Formula, Method, Volume [Å³ per atom], experimental value
high-temperature hexagonal CsCuCl3, SevenNet-0 (machine-learned potential), 27.8, CsCuCl3 (P6122): volume 26.94 Å³/atom (diffraction)